DFT results

| crystal | symmetry | case | theory | remark | result | lab value |
|---|---|---|---|---|---|---|
| tetragonal NaBa₂InO₄ | P4/mmm | - | r²SCAN | - | atomic volume 19.5 A^3/atom | - |
| Fe3Co4Ge | P4/mmm | - | r²SCAN | - | net magnetic moment μ 1.97 μB per atom | - |
| tetragonal Zr₂Ge(001) surface | I4/mcm | - | DFT-LDA | - | surface energy 2.21 J/m2 | - |
| hexagonal Ti₂CSb(101̄3) surface | P6₃/mmc | - | r²SCAN | - | work function Φ 4.34 eV | - |
| orthorhombic Y₂MoO₆ | P2₁2₁2₁ | - | r²SCAN | - | incompressibility 136 GPa | - |
| hexagonal Mn₄Sb₃Te(112̄2) surface | P6̄m2 | - | r²SCAN | - | surface energy 0.70 J/m2 | - |
| AlB2-type TaB₂ | P6/mmm | treated as non-magnetic | r²SCAN | - | crystallographic density Dx 12.30 g/cm^3; cohesive energy 7.46 eV atom⁻¹; electronic DOS g(EF) 0.315 per eV per atom | TaB2 (AlB2 type, P6/mmm): density 12.6 g/cm³ (X-ray); TaB2 (P6/mmm): cohesive energy 502.9 kcal/mol (derived from the formation enthalpy) |
| tetragonal TbZn₂Ga₂ | I4/mmm | - | r²SCAN | 4f moments left out | net magnetic moment μ 0.00 μB per atom | - |
| monoclinic Ca₃NBr₃(102̄) surface | P2₁/m | - | r²SCAN | - | surface energy 0.21 J/m2 | - |
| monoclinic Ga₂Se₅ | C2/c | treated as non-magnetic | r2SCAN+rVV10 | - | heat of formation -0.47 eV atom⁻¹ | - |
| monoclinic Zn₁₆Si₁₆As₁₅P₁₆N | C2 | treated as non-magnetic | r2SCANh | - | atomic volume 19.7 A^3/atom | - |
| CaAl2Si2 | P-3m1 | - | r²SCAN | - | theoretical band gap 0.00 eV | band gap 0 eV (CaAl2Si2 type, a metal, no gap) |
| spinel Ni₂GeO₄(100) surface | - | - | r2SCAN+U | about 0.9 eV less on a face of like energy | electron affinity (semilocal DFT) 4.69 eV; ionisation potential from a semi-local functional 7.51 eV | - |
| orthorhombic Ba₂PbO₄ | Pbam | - | DD-r2SCANH with spin-orbit coupling | - | theoretical band gap 3.27 eV | Ba2PbO4 (I4/mmm): optical gap 1.45 eV (from a Tauc plot, at an unstated temperature, by diffuse reflectance, on a powder) |
| cubic ZrVTc₂(210) surface | Fm3̄m | - | r²SCAN | - | work function Φ 3.90 eV | - |
| orthorhombic KNd₂AgS₄ | Cmcm | - | r2SCAN+rVV10 | - | crystallographic density Dx 4.61 g/cm^3; energy above the lowest-energy combination of other phases 12 meV per atom | - |